Simulation summary

formula	space group	case	theory	remark	result	experiment
Mg2Al3InS8	R-3m	-	RPBE	-	cell volume per atom 20.8 A^3/atom	-
NiCo₃O₆	R3, #146	-	GGA-PBEsol	-	net magnetic moment μ 0.10 μB per atom	-
Cu₄NiCo	R-3m, #166	Ga at the Ni position, substituted fraction x = 1/4	GGA-PBEsol	-	density of electronic states g(E) within roughly 0.4 eV on either side of the Fermi level 1.002 states/eV per atom; spin polarisation of the electronic states near the Fermi level -47.81 %; net spin magnetization integrated over the cell 6.116 μ_B; maximum local spin moment 1.498 μ_B	-
AlGaInSb₃	P3m1, #156	neutral Sb self-interstitial, 24-atom simulation cell	r²SCAN	-	greatest distance moved by any host atom 2.207 angstrom	-
ordered YAl₁.₅In₀.₅N₃	C2/m, #12	-	GGA-PBEsol	-	directionally averaged hole effective mass (harmonic mean) 0.483 m_e	-
ordered Mg₀.₅Zn₀.₅Se	P3m1, #156	neutral Mg vacancy, 36-atom simulation cell	GGA-PBEsol	-	average outward displacement of the defect's nearest neighbors -0.218 angstrom; greatest distance moved by any host atom 0.261 angstrom	-
TaWS4	P-6m2	P substituting for S (next to 3 Ta), under +1% of biaxial strain in the (0001) plane, 25% P	LDA	doubtful: the average over energy may be far from the value at the Fermi level itself, and can even change the other way	density of electronic states g(E) within roughly 0.4 eV on either side of the Fermi level 0.405 states/eV per atom	-
W₃Ge₂Si₄	C2/m, #12	-	GGA-PBEsol	-	density of electronic states g(E) within roughly 0.4 eV on either side of the Fermi level 0.168 states/eV per atom	-
Ta2N	P-31m	neutral N vacancy (site 1 of 2), 27-atom cell, Ta-rich	GGA-PBE	-	E_form 0.32 eV	-
AlGa₂In₃P₆	P3m1, #156	neutral Ga self-interstitial, 36-atom simulation cell	GGA-PBE	doubtful	net spin magnetization integrated over the cell 0.000 μ_B; maximum local spin moment 0.000 μ_B	-
tantalum disilicide	Fddd, #70	-	GGA-PBE	-	lattice parameter a 4.801 angstrom; unit-cell edge length b 8.535 angstrom; unit-cell parameter c 8.661 angstrom; D_calc 8.876 g cm⁻³; mean nearest-neighbor separation 2.548 angstrom; minimum interatomic distance 2.514 angstrom	TaSi2 (P6222): density 9.08 g/cm³
Au3CuBi2In2Sn	P3m1	-	PBE+D3(BJ)	-	cell volume per atom 24.1 A^3/atom	-
Sn₃TiO₈	P3m1, #156	-	r²SCAN	-	heat of formation -1.80 eV atom⁻¹	-
ordered Na₀.₅Li₀.₅GaTe₂	I-4, #82	(100) face, thickness t = 6.8 Å	GGA-PBEsol	-	ionization potential (IP) 5.13 eV	-
ordered Hf₀.₇₅Zr₀.₂₅NbN₂	P-6m2, #187	neutral Hf-on-Nb antisite defect (site 2 of 2), 32-atom cell, chemical potentials of the pure elements	r²SCAN+SOC	doubtful: it includes the strain energy of another functional's geometry	E_form -1.14 eV	-
ZnSn₃O₄	Pm-3m, #221	-	GGA-PBEsol	-	density of electronic states g(E) within roughly 0.4 eV on either side of the Fermi level 0.218 states/eV per atom	-
rock salt scandium mononitride	Fm-3m, #225	(001) face, thickness t = 15.8 Å	r²SCAN+D3(BJ)-ATM	-	ionization potential (IP) 3.68 eV	-
NbHf₅N₆	C2/m, #12	(100) face, thickness t = 4.7 Å	GGA-PBE	-	density of electronic states g(E) within roughly 0.2 eV on either side of the Fermi level 0.554 states/eV per atom	-
ordered ZnSe₀.₅Te₀.₅	P3m1, #156	(11-20) face, thickness t = 8.4 Å	GGA-PBE	-	mean nearest-neighbor separation 2.484 angstrom; extent of the slab's atomic coordinates along the surface normal 7.015 angstrom; minimum interatomic distance 2.405 angstrom	-
B11 CuTi	-	(100) face, thickness t = 4.7 Å	RPBE	-	density of electronic states g(E) within roughly 0.2 eV on either side of the Fermi level 1.228 states/eV per atom	-
Al₂MnSc₅C₂	I4/mmm, #139	-	r²SCAN	-	heat of formation -0.61 eV atom⁻¹	-
In4PAsSb2	R3m	-	r²SCAN	-	lattice parameter a 4.442 angstrom; unit-cell parameter c 43.66 angstrom	-
Sc4AlN5	C2/m	-	GGA-PBE	-	cell volume per atom 11.0 A^3/atom	-
W6Mo	C2/m	-	r²SCAN	doubtful: it includes the strain energy of another functional's geometry	heat of formation 0.00 eV atom⁻¹	-
α-tin monoselenide	Pnma, #62	two-dimensional structure, 1-layer	HSE06@PBE	-	calculated band-gap energy 1.45 eV	SnSe (alpha phase, Pnma): band gap 1.4 eV (few layers, film, 6 layers, 4.2 K, scanning tunneling spectroscopy)
NiCo₃Fe₄	P4/mmm, #123	-	SevenNet-l3i5 (machine-learned potential)	doubtful: it relaxed to a cell whose proportions differ from the given one's by over 8%	elastic tensor component C44 128.6 GPa	-
Al₂InPAs₂	I-4m2, #119	(100) face, thickness t = 10.1 Å	revTPSS	doubtful: it includes the strain energy of another functional's geometry	surface formation energy 0.68 J m⁻²	-
CuCoSi₂	Pmc2₁, #26	-	WC	doubtful: it includes the strain energy of another functional's geometry	heat of formation -0.29 eV atom⁻¹	-
Al₂MnMo₃	P4mm, #99	(110) face, thickness t = 4.4 Å	GGA-PBEsol	doubtful	mean nearest-neighbor separation 2.438 angstrom; extent of the slab's atomic coordinates along the surface normal 2.514 angstrom; minimum interatomic distance 2.215 angstrom	-
NiAs-type CuSn	-	(10-10) face, thickness t = 3.5 Å	WC	doubtful: it includes the strain energy of another functional's geometry	surface formation energy 1.00 J m⁻²	-
orthorhombic tungsten phosphide	-	-	r²SCAN	-	cell volume per atom 14.5 A^3/atom	volume 14.39 Å³/atom (diffraction)
Pd₄TiTe₆Se₄	P3m1, #156	I at the Te position (site 1 of 6), with 16.7% iodine	GGA-PBE	-	density of electronic states g(E) within roughly 0.4 eV on either side of the Fermi level 0.557 states/eV per atom	-